Crystal, Space group, System, Functional, Remark, Result, experimental value
ordered InAs0.75Sb0.25, I-42m, "phosphorus on the arsenic site (site 2 of 2), substituted fraction x = 1/12", PBEsol, -, calculated E_LUMO − E_HOMO 0.000 eV, -
rubidium tetrachlorochromate(II) (Rb2CrCl4), I4/mmm, "(100) surface plane, d_slab = 7.4 Å", HSE12s, -, magnetic moment per atom 0.6 μ_B/atom, -
HgPdLa, P31m, "zinc on the palladium site (next to 6 Hg and 3 La), substituted fraction x = 1/9", r²SCAN+rVV10, -, electronic density of states near the Fermi level (within about 0.4 eV) 0.640 states/eV per atom, -
Au3SnP7, P21/m, "Sb substituting for Sn, 1 in 4", r²SCAN+rVV10, -, substitution energy E_sub 1.1 eV, -
MgSiPAs, I212121, "Sb substituting for As, 1 in 10", r²SCAN, -, cell length a 5.795 Å; lattice constant b 5.882 Å; lattice constant c 10.49 Å; average distance from the dopant site to its 4 nearest neighbors 2.638 Å; ΔV/V (per-atom volumes) 1.253 %, -
CuPd6Co4Fe, Pmm2, -, EAM (force field), -, atomic volume 13 Å³/atom, -
SrCl4, P-1, -, HSE06, -, ΔE_f -1.5 eV atom⁻¹, -
Ga2TeSe, P63mc, "sheet, 1 layer", HLE16, -, calculated minimum direct energy gap 1.941 eV, "GaTe0.5Se0.5 (alloy, monoclinic, C2/m): band gap = 1.8 eV (nanostructure, photoluminescence)"
CaHgBr2, R-3m, "(11-20) surface, 18.7 Å film", MS-PBEl, "doubtful: the cells may differ in a second way, such as a distortion that only some of them made, so their differences needn't come from the stated change", E_vac − E_CBM 2.3 eV, -
InB3N4(11-20) slab, P3m1, d_slab = 5.5 Å, HSE12s, doubtful: this k-mesh is coarse for a metal, E_vac − E_CBM 3.7 eV, -
HgCu2SiS4, Pmn21, "manganese on the silicon site, substituted fraction x = 1/4", PBEsol, -, substitution energy E_sub 1.0 eV, -
SnPdLa(10-10) slab, P-62m, d_slab = 13.1 Å, rev-vdW-DF2, -, electronic density of states near the Fermi level (within about 0.2 eV) 0.531 states/eV per atom, -
AgRb2PS4(001) slab, P-1, d_slab = 10.1 Å, PBEsol, -, E_vac − E_CBM 1.8 eV, -
Ni3PdPt, C2/m, "cobalt on the palladium site, substituted fraction x = 1/6", PET-OMat-S (machine-learned potential), -, substitution energy E_sub 0.1 eV, -
K2SCl6, Fm-3m, -, DD-RSH-CAM, -, calculated widest band gap in the vicinity of the Fermi level 4.010 eV; calculated E_LUMO − E_HOMO 4.010 eV, -
Os2B3, P63/mmc, "molybdenum on the osmium site, substituted fraction x = 1/16", PBEsol, doubtful, substitution energy E_sub -0.9 eV, -
ordered ScSBr0.5I0.5, Pmm2, -, r²SCAN+rVV10, doubtful: it includes the strain energy of another functional's geometry, ΔE_f -2.1 eV atom⁻¹, -
willemite-type zinc germanate, -, "neutral missing germanium atom, simulation box of 42 atoms", DSH, -, calculated widest band gap in the vicinity of the Fermi level 3.894 eV; calculated E_LUMO − E_HOMO 3.894 eV; M_tot per cell 2 μ_B; largest local spin magnetic moment μ_spin 0.879 μ_B, "undoped Zn2GeO4 (R-3): band gap = 4.4 eV (powder, diffuse reflectance)"
Pt6FeV2(10-10) slab, P-62m, d_slab = 6.4 Å, HSE06, not the ground state, work function 4.9 eV, -
Zn3La2Ge, Pmm2, -, LDA, -, electronic density of states near the Fermi level (within about 0.4 eV) 0.827 states/eV per atom, -
ZrCu2Zn10, P-1, -, LDA, -, electronic density of states near the Fermi level (within about 0.4 eV) 0.286 states/eV per atom, -
Nd2CN2O2, P-3m1, -, MACE-MPA-0 (machine-learned potential), -, ΔE_f -2.2 eV atom⁻¹, -
Ga2AuPt, P-3m1, -, r²SCAN, -, ΔE_f -0.5 eV atom⁻¹, -
AlPt5(110) slab, P4/mmm, d_slab = 9.8 Å, LDA, -, work function 5.6 eV, -